First-principles data

- FeSi-type manganese monosilicide, (201) facet: r2SCAN specific surface energy 1.88 J m-2
- Zn2GeSiAs4 (I-4): HSE06 with spin-orbit coupling where it matters, at 300 K hole density-of-states effective mass (HSE06) 0.36 m_e
- nickel nitride (Ni3N) (P6322, no. 182), helium in an interstitial position (He_i): r2SCAN binding energy for single-He insertion -3.62 eV, ΔV on adding one He atom 5.6 Å3, net cell magnetic moment change ΔM for one added He atom 0.00 μ_B
- TiHf3Ca4O12 (I4mm, no. 107): HSE06 calculated energy band gap 4.81 eV
- zirconium dialuminide (ZrAl2) (Fd-3m, no. 227), (331) facet: r2SCAN specific surface energy 1.89 J m-2
- Ga2TiO5 (Cmcm): r2SCAN D_calc 5.00 g/cm3, E_compound − E_competing phases 43 meV/atom, cohesive energy 5.58 eV/atom
- LiBi9Si6O26 (P3): r2SCAN magnetization M 0.00 μB per atom
- Al2GeO5 (Cmcm, no. 63): r2SCAN D_calc 4.35 g/cm3, E_compound − E_competing phases 58 meV/atom, cohesive energy 5.86 eV/atom
- hexagonal GaInO3: DD-RSH-CAM with spin-orbit coupling calculated energy band gap 4.56 eV; vs measured: GaInO3 (β-Ga2O3 type, C2/m): band gap 3.3 eV (approximate)
- CrDy3O6 (R-3, no. 148), (21-34) facet: HSE06, as a correction to r2SCAN (remark: 4f levels left out) HSE06 electron affinity 0.58 eV, HSE06 ionization potential 5.38 eV
- LiPdAu2O4 (P42/mmc): r2SCAN formation energy from the elements -0.61 eV/atom
- cubic gallium phosphide, (110) facet: HSE06, as a correction to r2SCAN+rVV10 HSE06 ionization potential 5.72 eV, HSE06 electron affinity of the most stable surface 3.51 eV; vs measured: ionisation energy 6.01 eV ((110) face), electron affinity 3.45 eV (single crystal, (110) face, cleaved surface, approximate preliminary value, photoemission)
- bunsenite (nickel oxide): r2SCAN+U+rVV10 maximum magnetic moment on an individual atom 1.66 μ_B, net magnetization 0.00 T, lowest energy among non-FM spin configurations, referenced to FM -113 meV per magnetic atom; vs measured: ordered moment 2 μB (rock salt, for Ni)
- Pt2Zr4C (Fd-3m, no. 227), (110) facet: r2SCAN specific surface energy 2.20 J m-2
- PrPt2Zn4 (P42/mnm), neutral Zn vacancy: r2SCAN (remark: 4f moments left out) vacancy-induced change in total magnetic moment 0.00 μ_B
- Ca2GeO4 (Imma): HSE06 calculated energy band gap 4.95 eV
- Ti7Ta8RuC16 (P-1): r2SCAN V/N 10.6 Å^3/atom
- pyrochlore Lu2V2O7 (Fd-3m): r2SCAN+U+rVV10 formation energy from the elements -3.19 eV/atom
- Ga8RuTa7F48 (P1): r2SCAN bulk elastic modulus 9 GPa
- BaPd2Sb2 (I4/mmm), (103) surface: r2SCAN+rVV10 WF 3.71 eV
- LaNbN2 (Pnma): r2SCAN modulus of rigidity 109 GPa, elastic modulus (E) 277 GPa
- W2AlC (P63/mmc), (10-10) surface: r2SCAN specific surface energy 1.77 J m-2
- Y2Ba2O5 (C2/m, no. 12), potassium-on-barium substitution (K_Ba): the study of a defect (r2SCAN, against HSE06's band edges, with one trapped carrier's self-interaction removed) E_form (mid-gap Fermi level, growth conditions favoring the defect) -0.55 eV
- corundum-type rhodium(III) oxide, (0001) facet: r2SCAN specific surface energy 1.60 J m-2
- chalcopyrite cadmium tin phosphide: r2SCAN r2SCAN electronic dielectric constant 10.58; vs measured: electronic permittivity 10 (chalcopyrite, 300 K, unpolarized, infrared)
- Pb15MnS48 (P1), (010) surface: r2SCAN+rVV10 specific surface energy 0.27 J m-2
- Sc2Pt3Si5 (Ibam): r2SCAN modulus of rigidity 51 GPa, elastic modulus (E) 138 GPa
- moganite (SiO2) (C2/c): HSE06 calculated energy band gap 7.77 eV; vs measured: SiO2 (hexagonal, P3121): band gap 8.9 eV (direct)
- Mn2CsP2 (I4/mmm, no. 139): r2SCAN magnetization M 0.00 μB per atom
- Fe3Mn (P4/mmm, no. 123), (201) facet: r2SCAN specific surface energy 2.23 J m-2
- NaLiTiF6 (P-31c): r2SCAN calculated minimum direct band gap 5.61 eV
- calcium polonide (CaPo) (Fm-3m, no. 225): HSE06 with spin-orbit coupling where it matters, at 300 K hole density-of-states effective mass (HSE06) 0.47 m_e